Computed values

Within OFR2, trigonal AgPt2S3 (space group P-3m1) is found to have a computed widest gap near the Fermi level of 0.315 eV and a computed gap between filled and empty levels of 0.315 eV.

Within vdW-DF-cx, rhombohedral HgNiF6 (space group R-3) is found to have a computed widest gap near the Fermi level of 1.244 eV and a computed gap between filled and empty levels of 1.244 eV.

P_N (site 1 of 4) in monoclinic Al3InN4 (space group P21) (1 out of 16) was studied in HISS, where its computed widest gap near the Fermi level equals 4.010 eV and its computed gap between filled and empty levels equals 4.010 eV.

Within r2SCANh, Na_Ca in monoclinic CaO2 (space group C2/c) (1 out of 18) is found to have a computed widest gap near the Fermi level of 4.233 eV, a computed gap between filled and empty levels of 0.287 eV, a net spin moment of the cell of 1 μB and a largest spin moment on one atom of 0.127 μB.

P substituting for S (site 2 of 3) in V2Pt2S3Se5 (space group Cm) (1 in 6) was studied in r2SCAN0 (remark: doubtful: the moment doesn't fit the electron count, so bands are partly filled on this k-mesh), where its computed widest gap near the Fermi level equals 0.204 eV, its computed gap between filled and empty levels equals 0.000 eV, its net spin moment of the cell equals 3.5 μB and its largest spin moment on one atom equals 1.295 μB.

When undoped Gd2SiO5 (monoclinic, P21/c) is measured, the band gap is 5.95 eV (single crystal). Within HISS, Al_Si in GSO (Gd2SiO5) (1 out of 4) is found to have a computed widest gap near the Fermi level of 4.912 eV, a computed gap between filled and empty levels of 1.938 eV, a net spin moment of the cell of 55 μB and a largest spin moment on one atom of 6.938 μB.

Within DFT (PBEsol), Sc_In (q = 0) (site 2 of 3) in rhombohedral AlIn3Sc3N7 (space group R3m) (calculated in a cell of 42 atoms) is found to have a computed widest gap near the Fermi level of 1.062 eV and a computed gap between filled and empty levels of 1.062 eV.

Within HSE06+D3(BJ), monoclinic Zr2Hf2S5Se3 (space group Pm) is found to have a computed widest gap near the Fermi level of 1.027 eV and a computed gap between filled and empty levels of 1.027 eV.

Within AM05, P_S (next to 1 Ba and 5 Sr) in orthorhombic Sr3BaS4 (space group Cmmm) (1 out of 16) is found to have a computed widest gap near the Fermi level of 1.782 eV and a computed gap between filled and empty levels of 0.000 eV.

Within DD-RSH-CAM, Va_Bi (q = 0) (12-fold site) in tetragonal Bi2Ba5O2 (space group P4/mmm) (calculated in a cell of 36 atoms) is found to have a computed widest gap near the Fermi level of 0.264 eV and a largest spin moment on one atom of 0.010 μB.

Li4Mg2SiGe (space group Cmm2) was studied in hybrid DFT (HSE06), where its computed widest gap near the Fermi level equals 0.352 eV and its computed gap between filled and empty levels equals 0.352 eV.

Sn_Ga in monoclinic GaAuS2 (space group Cc) (1 out of 8) was studied in DFT (PBEsol) (remark: doubtful), where its computed widest gap near the Fermi level equals 0.343 eV.

As_Se in hexagonal ScFrSe2 (space group P63/mmc) (1 out of 16) was studied in B1WC, where its computed widest gap near the Fermi level equals 1.341 eV, its computed gap between filled and empty levels equals 0.000 eV, its net spin moment of the cell equals 1 μB and its largest spin moment on one atom equals 0.265 μB.

Ca_Ga in tetragonal Ga2S2Te (space group I41md) (6.25% Ca-doped) was studied in B3LYP (remark: doubtful: the cells may differ in a second way, such as a distortion that only some of them made, so their differences needn't come from the stated change), where its computed widest gap near the Fermi level equals 2.364 eV.

Within optPBE-vdW, triclinic CdSb6S8I4 (space group P-1) (remark: doubtful: this method may have relaxed the cell to another structure than the given one) is found to have a computed widest gap near the Fermi level of 1.292 eV and a computed gap between filled and empty levels of 1.292 eV.

When Al0.2Ga0.8Sb (alloy, F-43m) is measured, the band gap is 0.94 eV (300 K, cast ingot, p-type 8.6e17 to 2.8e18 cm-3, optical). Within hybrid DFT (HSE06), Te_Sb (site 1 of 3) in tetragonal AlGa4Sb5 (space group I-4m2) (1 out of 15) is found to have a computed widest gap near the Fermi level of 0.783 eV and a computed gap between filled and empty levels of 0.000 eV.

Experimentally, undoped Ga2O3 (α, corundum, R-3c) has a band gap of 5.1 eV. Cu_Ga in alpha-Ga2O3 (1 out of 16) was studied in DFT (r2SCAN), where its computed widest gap near the Fermi level equals 1.836 eV and its computed gap between filled and empty levels equals 1.492 eV.

When undoped GaTaO4 (P2/c) is measured, the band gap is 4.61 eV (powder, diffuse reflectance). Se substituting for O (next to 1 Ga and 2 Ta) in wolframite-type GaTaO4 (space group P2/c) (1 in 16) was studied in DFT (PBEsol), where its computed widest gap near the Fermi level equals 1.848 eV and its computed gap between filled and empty levels equals 1.848 eV.

Within DFT (r2SCAN), Sb substituting for P (next to 3 Al and 1 In) in InAl3P2As2 (space group Cm) (1 in 8) is found to have a computed widest gap near the Fermi level of 1.785 eV and a computed gap between filled and empty levels of 1.785 eV.

Au_Zn in monoclinic ZnAg2SiO4 (space group Pc) (1 out of 4) was studied in DFT (PBEsol) (remark: doubtful: the moment doesn't fit the electron count, so bands are partly filled on this k-mesh), where its computed widest gap near the Fermi level equals 0.420 eV and its computed gap between filled and empty levels equals 0.000 eV.

Within DFT (PBEsol), Zn_Mg in tetragonal Bi3Mg4Cs (space group P4/mmm) (1 out of 16) is found to have a computed widest gap near the Fermi level of 0.481 eV and a computed gap between filled and empty levels of 0.481 eV.

Cd2HgZnTe4 (space group Pmm2) was studied in PBE0, where its computed widest gap near the Fermi level equals 1.852 eV and its computed gap between filled and empty levels equals 1.852 eV.

Experimentally, GeS2 (amorphous) has an optical gap of 3.15 eV. Within RS-DDH, tetragonal GeS2 (space group P42/nmc) is found to have a computed widest gap near the Fermi level of 2.483 eV and a computed gap between filled and empty levels of 2.483 eV.

Va_Te (q = 0) (site 3 of 4) in rhombohedral HgCd5Te6 (space group R3) (calculated in a cell of 24 atoms) was studied in DFT-LDA, where its computed widest gap near the Fermi level equals 0.560 eV and its computed gap between filled and empty levels equals 0.560 eV.

When undoped Sc2S3 (Fddd) is measured, the band gap is 2.8 eV. Within HISS, Sb_S (site 2 of 6) in triclinic Sc2S3 (space group P-1) (1 out of 24) is found to have a computed widest gap near the Fermi level of 1.116 eV, a computed gap between filled and empty levels of 1.116 eV, a net spin moment of the cell of 1 μB and a largest spin moment on one atom of 0.397 μB.

As measured, TiBaO3 (tetragonal, P4mm) has a band gap of 3.2 eV. Within N12-SX, hexagonal TiBaO3 is found to have a computed widest gap near the Fermi level of 3.332 eV and a computed gap between filled and empty levels of 3.332 eV.

S_Ti (q = 0) (site 2 of 2) in trigonal Ti4ZrS10 (space group P-3m1) (calculated in a cell of 45 atoms) was studied in r2SCAN0, where its computed widest gap near the Fermi level equals 1.587 eV and its computed gap between filled and empty levels equals 1.587 eV.

hexagonal Ca2NI (space group P63/mmc) was studied in hybrid DFT (HSE06), where its computed widest gap near the Fermi level equals 3.437 eV and its computed gap between filled and empty levels equals 3.437 eV.

monoclinic AlWO4 (space group C2/m) was studied in hybrid DFT (HSE06), where its computed widest gap near the Fermi level equals 2.363 eV and its computed gap between filled and empty levels equals 2.363 eV.

Within hybrid DFT (HSE06), orthorhombic SnHgAg2S2Se2 (space group Fmm2) is found to have a computed widest gap near the Fermi level of 0.629 eV and a computed gap between filled and empty levels of 0.629 eV.

Within TM, a neutral He interstitial in Al2TaNbO8 (space group Cm) (36-atom cell) is found to have a computed widest gap near the Fermi level of 3.881 eV and a computed gap between filled and empty levels of 3.881 eV.

Within hybrid DFT (HSE06), InGa2As3 (space group C2221) is found to have a computed widest gap near the Fermi level of 0.949 eV and a computed gap between filled and empty levels of 0.949 eV.